First-principles data

Task: estimate the HSE result for BiCsLi$_{4}$RbSb (Pmm2, orthorhombic) (at 8 GPa).
Answer: calculated minimum direct band gap 1.603 eV

Task: estimate the HSE result for Li2CsF3 (Immm, #71) (fixed RbLi2F3 cell).
Answer: calculated minimum direct band gap 9.594 eV

Q: What does HSE give for AlB$_{3}$P$_{2}$Sb$_{2}$ (Cmm2, orthorhombic) (remark: doubtful)?
A: The calculated minimum direct band gap is 0.373 eV.

Task: estimate the mBJ result for InN$_{4}$ScY$_{2}$ (Cmmm, orthorhombic).
Answer: calculated minimum direct band gap 1.817 eV

Q: What does MS0 give for CInOSc (P6$_{3}$mc, hexagonal)?
A: The calculated minimum direct band gap is 1.190 eV.

Experiment gives BiTaO4 (P-1) a band gap of 2.77 eV (powder, UV-visible diffuse reflectance).
Task: estimate the HSE result for BiTaO4 (I41/a).
Answer: calculated minimum direct band gap 4.798 eV

Task: estimate the HSE result for BaO$_{3}$Zn$_{2}$ (Immm, orthorhombic) (at the lattice parameters of SrZn$_{2}$O$_{3}$).
Answer: calculated minimum direct band gap 3.798 eV

Task: estimate the HISS result for Li$_{3}$Te$_{4}$V (P$\bar{4}$3m, cubic).
Answer: calculated minimum direct band gap 2.418 eV, directional harmonic mean hole mass ⟨1/m$_{h}$*⟩⁻¹ 1.046 mₑ, G$_{H}$ 3.45 GPa, aggregate Young's modulus Y (VRH) 9.07 GPa, elastic tensor component C$_{11}$ 19.46 GPa and elastic tensor component C$_{12}$ 2.47 GPa

Task: estimate the HSE result for BaMg$_{2}$S$_{2}$Se (Immm, orthorhombic) (uniaxial ε_[001] = +3%, ε$_{⊥}$ = 0).
Answer: calculated minimum direct band gap 2.753 eV

Task: estimate the PBE0 result for Al$_{2}$CaF$_{2}$O$_{8}$Si$_{2}$Sr (C2, monoclinic) (ε$_{biax}$ = -0.75% in the (010) plane).
Answer: calculated minimum direct band gap 7.969 eV

Task: estimate the HSE result for K$_{4}$O$_{6}$SSe (P3m1, trigonal) ((0001) biaxial strain, ε$_{∥}$ = -3%, ε$_{⊥}$ = 0).
Answer: calculated minimum direct band gap 5.948 eV

Task: estimate the DD-r²SCANH result for La$_{2}$Hf$_{2}$O$_{7}$ (lanthanum hafnate) (C2/m, monoclinic).
Answer: calculated minimum direct band gap 7.064 eV

Q: What does PBE0 give for LiAsF6 (Fm-3m)?
A: The calculated minimum direct band gap is 8.760 eV.

Q: What does evGW0@r²SCAN give for Nb$_{2}$O$_{8}$Pb$_{3}$ (R$\bar{3}$m, rhombohedral)?
A: The calculated minimum direct band gap is 4.268 eV.

Task: estimate the HISS result for Rb2InGaH4 (Amm2).
Answer: calculated minimum direct band gap 1.788 eV

Task: estimate the rev-vdW-DF2 result for AgInSTe (I212121).
Answer: calculated minimum direct band gap 0.193 eV